Computed values

Zn4S2SeTe (Pmm2), -3% biaxial strain in the (010) plane
functional: Stillinger-Weber (force field)
volume: 22.1 Å³/atom

In3NPAs (P3m1)
functional: PBE
density: 5.407 g/cm³
mean distance to the nearest neighbour: 2.408 Å
lattice constant a: 4.044 Å
lattice constant c: 10.07 Å
mean distance from the In site to its first shell of neighbours: 2.488 Å

CsH (Pm-3m)
functional: SevenNet-0 (machine-learned potential)
bulk modulus: 21 GPa
lab value: bulk modulus = 14.2 GPa (8-coordinate, high-pressure phase)

kesterite-type SnCu2MgS4, -0.75% uniaxial strain along [001]
functional: GLLB-SC
mean electron effective mass: 0.20 m_e

SnSiGe2 (I-42d), +2% uniaxial strain along [001], other dimensions held
functional: PET-MAD-S 1.6 (machine-learned potential)
lowest optical phonon at the zone centre (negative if imaginary): 73.27 cm⁻¹

cubic perovskite TaNaO3, +1% biaxial strain in the (001) plane
functional: LDA
remark: doubtful
lowest optical phonon at the zone centre (negative if imaginary): -103.1 cm⁻¹

NaFeHf2O6 (I-42m)
functional: PBEsol
remark: not the ground state
net magnetic moment: 0.50 μB/atom

Nb2TaK3O9 (Amm2), +4.5% biaxial strain in the (100) plane, other dimensions held
functional: PBEsol
mean electron effective mass: 0.64 m_e

CsCl-type ScZn
functional: PBE
density: 4.857 g/cm³
mean distance to the nearest neighbour: 2.905 Å
lattice constant a: 3.354 Å
mean distance from the Sc site to its 8 nearest neighbours: 2.905 Å
lab value: a = 3.35 Å (CsCl type, 298 K)

GeSiS2Se2 (P1), P1 order with 58% unlike pairs
functional: r2SCAN
formation energy: -0.49 eV/atom

InSc2N3 (P-3m1), +3.6% shear strain between [0001] and [1-100]
functional: PBEsol
hole mass (harmonic mean over directions): 0.413 m_e

Bi2O3 (Fdd2)
functional: PET-OMAD-S (machine-learned potential)
bulk modulus: 47 GPa
lab value: Bi2O3 (alpha, monoclinic, P21/c): bulk modulus = 85.4 GPa (powder, 300 K, high-pressure synchrotron XRD)

Heusler Ni2MnGe, -3% uniaxial strain along [001]
functional: PET-OMat-S (machine-learned potential)
energy relative to the unstrained cell: -0.481 meV/atom
uniaxial stress, positive in tension: 0.322 GPa

ordered Ti0.5Zr0.5O2 (R-3m), at 6 GPa
functional: PBEsol
volume: 9.7 Å³/atom

W2Ni (Fm-3m)
functional: PBEsol
density of states within about 0.2 eV of the Fermi level: 1.218 states/eV per atom
mean Fermi velocity: 3.639 10⁵ m/s

CTiO4 (Pmn21)
functional: PBE
density: 2.513 g/cm³
mean distance to the nearest neighbour: 1.511 Å
lattice constant a: 2.652 Å
lattice constant b: 10.28 Å
lattice constant c: 6.003 Å
mean distance from the C site to its 6 nearest neighbours: 2.084 Å

antiperovskite Sc3BPb
functional: PBEsol
bulk modulus: 85 GPa

ordered Sc0.8In0.2N (R-3m)
functional: LDA
hole mass (harmonic mean over directions): 0.383 m_e

MoW2Si6 (C222), +1.5% shear strain between [001] and [010]
functional: MACE-MPA-0 (machine-learned potential)
energy relative to the unstrained cell: 1.798 meV/atom
shear stress: 2.843 GPa

W6TaTi (Pmmm)
functional: AM05
remark: doubtful: it includes the strain energy of another functional's geometry
formation energy: -0.07 eV/atom

HfCuNaN2 (P-4m2)
functional: PBEsol
remark: without LO-TO splitting
highest zone-center phonon frequency: 518 cm-1

Ga2BAs3 (P3m1)
functional: PBE
lattice constant a: 3.863 Å
lattice constant c: 9.560 Å
density: 5.040 g/cm³
mean distance to the nearest neighbour: 2.291 Å
shortest distance from As to its first shell of neighbours: 2.081 Å
longest distance from As to its first shell of neighbours: 2.488 Å

Mo3WSe4Te4 (Imm2), +2.25% biaxial strain in the (010) plane, other dimensions held
functional: rVV10
hole mass (harmonic mean over directions): 1.187 m_e
mean in-plane stress, positive in tension: 3.431 GPa

In3Mg (P4/mmm), started as Cmmm
functional: PBE
bulk modulus: 36 GPa